DFT results

With DFT-LDA, we obtain for CdI2-type FeI2 (-4.5% equibiaxial strain in (0001), other strain components zero) a density of states within about 0.4 eV of the Fermi level of 1.194 states/eV per atom and a largest spin moment on one atom of 3.189 μB. Measurements on unstrained FeI2 (CdI2 type, P-3m1) find an ordered moment of 3.7 μB (for Fe).

Calculations on CaBaOSe (P4/mmm) with GW (G₀W₀@PBE) yield a calculated band gap of 2.89 eV.

With GGA-PBEsol, we obtain for GaTi2SeS2 (C2) (+2.4% strain applied along the [010] axis) a calculated band gap of 0.00 eV.

Calculations on VW2HfO8 (P-4m2) with LAK yield a magnetic moment of 0.14 μB per atom.

Calculations on YScSi2O7 (C2) (+3% biaxial strain in the (010) plane, other dimensions held) with GGA-PBEsol yield a mean in-plane stress, positive in tension of 10.04 GPa.

Calculations on Pt3Al (Pm-3m) with GGA-PBEsol yield a density of states within about 0.2 eV of the Fermi level of 0.656 states/eV per atom, a mean Fermi velocity of 3.851 10⁵ m/s, a shear modulus (Hill average) of 107.9 GPa, a Young's modulus (Hill average) of 283.6 GPa, an elastic constant C11 of 362.8 GPa and an elastic constant C12 of 200.8 GPa.

With SevenNet-l3i5 (machine-learned potential), we obtain for HTaO3 (R-3) a volume of 11.6 Å³ per atom.

Calculations on AlGa2InO6 (R3) (-3% strain applied along the [0001] axis) with GGA-PBEsol yield an energy relative to the unstrained cell of 7.841 meV/atom and a uniaxial stress, positive in tension of -7.953 GPa.

Calculations on a sheet of NbO2 with PW91 yield a density of states within about 0.2 eV of the Fermi level of 0.755 states/eV per atom.

With PBE+D3(BJ), we obtain for zincite (ZnO) a formation energy of -1.43 eV per atom. When it is measured, the formation enthalpy is -348.3 kJ/mol (zincite, 298 K).

With GGA-PBE, we obtain for GaSb (P63/mmc) a volume of 24.6 Å³ per atom.

Calculations on rock-salt GaP with r²SCAN yield a volume of 16.9 Å³ per atom. Experimentally, GaP (F-43m) has a volume of 20.24 Å³/atom (diffraction).

With GGA-PBEsol, we obtain for SnGe3 (P3m1) (+2.4% uniaxial strain along [0001], other dimensions held) a mean distance to the nearest neighbour of 2.549 Å, a shortest distance from Ge to its first shell of neighbours of 2.500 Å and a longest distance from Ge to its first shell of neighbours of 2.705 Å.

With GGA-PBE, we obtain for ZnPbSeTe (P3m1) (lattice parameters set to PbCdSeTe values) an electron effective mass of 0.18 electron masses.

With GGA-PBEsol, we obtain for In3TiO6 (R3) (uniaxial strain ∥ [11-20]: +3.6%, transverse dimensions constant) a mean distance to the nearest neighbour of 2.066 Å, a shortest distance from In to its first shell of neighbours of 2.147 Å and a longest distance from In to its first shell of neighbours of 2.439 Å.

Calculations on IrCoCuAl (F-43m) with WC yield a magnetic moment of 0.27 μB per atom.

Calculations on Tl3AsSe3 (R3m) (+2% biaxial strain in the (10-10) plane) with WC yield an electron effective mass of 0.36 electron masses.

Calculations on cubic NbSrO3 (-1% (001) biaxial strain) with r²SCAN yield a volume of 13.0 Å³ per atom. When unstrained NbSrO3 (Pnma) is measured, the volume is 13.07 Å³/atom (diffraction).

Calculations on CuTi (R-3m) with DFT-LDA yield a density of states within about 0.2 eV of the Fermi level of 1.110 states/eV per atom and a mean Fermi velocity of 3.467 10⁵ m/s.

With r²SCAN, we obtain for Ta5NbN6 (Cm) (remark: doubtful) a density of states within about 0.4 eV of the Fermi level of 0.104 states/eV per atom.

With PET-MAD-S 1.6 (machine-learned potential), we obtain for ZrPb2GeN4 (Cm) (-3% (100) biaxial strain) a volume of 16.0 Å³ per atom.

Calculations on AlSc2N3 (P-3m1) (+3% strain applied along the [1-100] axis) with GW (G₀W₀@PBE) yield a calculated smallest direct gap of 2.860 eV.

With PW91, we obtain for B2NAs (P-6m2) (on the lattice of B2NP) a calculated band gap of 0.00 eV.

Calculations on CuBiSrO3 (Cmcm) with GGA-PBE yield a volume of 15.5 Å³ per atom.